Simulation summary

Ga2NAs (R3m) by PBEsol -> ρ_ph(300 K) in the ab plane 37.72 μΩ·cm, c-axis electron-phonon resistivity at 300 K 83.50 μΩ·cm, electron-phonon coupling constant λ 0.262, electronic mean free path ℓ at 300 K 11.41 nm
AlTi4C2As (P-6m2) by PBEsol -> ρ_ph(300 K) in the ab plane 29.50 μΩ·cm, c-axis electron-phonon resistivity at 300 K 60.49 μΩ·cm, electron-phonon coupling constant λ 0.583, electronic mean free path ℓ at 300 K 4.744 nm
Ag3O (P-31m) by r2SCAN (remark: doubtful) -> ρ_ph(300 K) in the ab plane 69.67 μΩ·cm, c-axis electron-phonon resistivity at 300 K 43.72 μΩ·cm, electron-phonon coupling constant λ 0.147, electronic mean free path ℓ at 300 K 12.55 nm
Si4C3Ge (P-43m), +1.5% biaxial strain parallel to (001) by PBEsol (remark: doubtful) -> ρ_ph(300 K) in the ab plane 41.45 μΩ·cm, c-axis electron-phonon resistivity at 300 K 43.17 μΩ·cm, electron-phonon coupling constant λ 0.214, electronic mean free path ℓ at 300 K 14.03 nm
Y2MoAl3 (R-3m) by r2SCAN -> ρ_ph(300 K) in the ab plane 61.59 μΩ·cm, c-axis electron-phonon resistivity at 300 K 59.14 μΩ·cm, electron-phonon coupling constant λ 0.550, electronic mean free path ℓ at 300 K 3.276 nm
Hf2Mo2C3 (I4/mmm) by r2SCAN -> ρ_ph(300 K) in the ab plane 53.11 μΩ·cm, c-axis electron-phonon resistivity at 300 K 24.15 μΩ·cm, electron-phonon coupling constant λ 0.761, electronic mean free path ℓ at 300 K 3.601 nm
Cu2RhMg3 (P-3m1) by r2SCAN -> ρ_ph(300 K) in the ab plane 7.497 μΩ·cm, c-axis electron-phonon resistivity at 300 K 7.060 μΩ·cm, electron-phonon coupling constant λ 0.285, electronic mean free path ℓ at 300 K 13.14 nm
GaNi2La (P63/mmc) by r2SCAN -> ρ_ph(300 K) in the ab plane 24.29 μΩ·cm, c-axis electron-phonon resistivity at 300 K 55.26 μΩ·cm, electron-phonon coupling constant λ 0.546, electronic mean free path ℓ at 300 K 4.082 nm
Al5Pd4Ni (P4/mmm), lattice parameters set to NiCu4Al5 values by PBEsol -> ρ_ph(300 K) in the ab plane 5.862 μΩ·cm, c-axis electron-phonon resistivity at 300 K 7.565 μΩ·cm, electron-phonon coupling constant λ 0.340, electronic mean free path ℓ at 300 K 17.36 nm
InMo2C (P-6m2) by r2SCAN -> ρ_ph(300 K) in the ab plane 33.32 μΩ·cm, c-axis electron-phonon resistivity at 300 K 69.45 μΩ·cm, electron-phonon coupling constant λ 0.740, electronic mean free path ℓ at 300 K 3.092 nm
CoTa4Si (I422) by r2SCAN -> ρ_ph(300 K) in the ab plane 83.37 μΩ·cm, c-axis electron-phonon resistivity at 300 K 70.36 μΩ·cm, electron-phonon coupling constant λ 0.667, electronic mean free path ℓ at 300 K 1.940 nm [expt.: CoTa4Si (P4/mcc): electron–phonon coupling constant = 0.51 (polycrystal, by McMillan's formula, inverted McMillan equation from Tc and calorimetric Debye temperature)]
Al3RhCa2 (R-3m) by r2SCAN -> ρ_ph(300 K) in the ab plane 22.54 μΩ·cm, c-axis electron-phonon resistivity at 300 K 18.14 μΩ·cm, electron-phonon coupling constant λ 0.357, electronic mean free path ℓ at 300 K 8.431 nm
SrMgHfPt2 (I-4m2) by r2SCAN -> ρ_ph(300 K) in the ab plane 27.57 μΩ·cm, c-axis electron-phonon resistivity at 300 K 41.39 μΩ·cm, electron-phonon coupling constant λ 0.326, electronic mean free path ℓ at 300 K 6.375 nm
Zr2CAs (P63/mmc), lattice parameters set to Ti2CAs values by r2SCAN -> ρ_ph(300 K) in the ab plane 32.19 μΩ·cm, c-axis electron-phonon resistivity at 300 K 22.82 μΩ·cm, electron-phonon coupling constant λ 0.620, electronic mean free path ℓ at 300 K 4.439 nm
CuYSi (P-6m2) by PBEsol -> ρ_ph(300 K) in the ab plane 37.56 μΩ·cm, c-axis electron-phonon resistivity at 300 K 23.62 μΩ·cm, electron-phonon coupling constant λ 0.559, electronic mean free path ℓ at 300 K 5.605 nm
D022 Ni3Ta by r2SCAN -> ρ_ph(300 K) in the ab plane 8.826 μΩ·cm, c-axis electron-phonon resistivity at 300 K 11.65 μΩ·cm, electron-phonon coupling constant λ 0.158, electronic mean free path ℓ at 300 K 14.63 nm
LaTi2Ir2 (I4/mmm) by r2SCAN -> ρ_ph(300 K) in the ab plane 39.74 μΩ·cm, c-axis electron-phonon resistivity at 300 K 68.05 μΩ·cm, electron-phonon coupling constant λ 0.469, electronic mean free path ℓ at 300 K 3.294 nm
Zr2TiSi2 (P4/mbm), lattice parameters set to TiTa2Si2 values by PBEsol -> ρ_ph(300 K) in the ab plane 31.74 μΩ·cm, c-axis electron-phonon resistivity at 300 K 27.72 μΩ·cm, electron-phonon coupling constant λ 0.398, electronic mean free path ℓ at 300 K 4.109 nm
CuLaSr2 (P4mm), lattice parameters set to Ca2LaCu values by r2SCAN (remark: doubtful) -> ρ_ph(300 K) in the ab plane 156.2 μΩ·cm, c-axis electron-phonon resistivity at 300 K 197.7 μΩ·cm, electron-phonon coupling constant λ 1.177, electronic mean free path ℓ at 300 K 1.173 nm
Mo2Nb3N5 (P-6m2) by r2SCAN -> ρ_ph(300 K) in the ab plane 84.66 μΩ·cm, c-axis electron-phonon resistivity at 300 K 149.6 μΩ·cm, electron-phonon coupling constant λ 1.778, electronic mean free path ℓ at 300 K 2.305 nm
GaInPt5 (P4/mmm) by PBEsol (remark: doubtful) -> ρ_ph(300 K) in the ab plane 18.88 μΩ·cm
NbHfP (P-62m) by PBEsol (remark: doubtful) -> ρ_ph(300 K) in the ab plane 281.3 μΩ·cm, c-axis electron-phonon resistivity at 300 K 84.98 μΩ·cm, electron-phonon coupling constant λ 1.471, electronic mean free path ℓ at 300 K 1.214 nm
CaMg6Sc (P-6m2) by r2SCAN -> ρ_ph(300 K) in the ab plane 16.74 μΩ·cm, c-axis electron-phonon resistivity at 300 K 19.53 μΩ·cm, electron-phonon coupling constant λ 0.250, electronic mean free path ℓ at 300 K 9.227 nm
ZnRh2Ta (I4/mmm) by r2SCAN -> ρ_ph(300 K) in the ab plane 40.25 μΩ·cm, c-axis electron-phonon resistivity at 300 K 5.952 μΩ·cm, electron-phonon coupling constant λ 0.255, electronic mean free path ℓ at 300 K 12.30 nm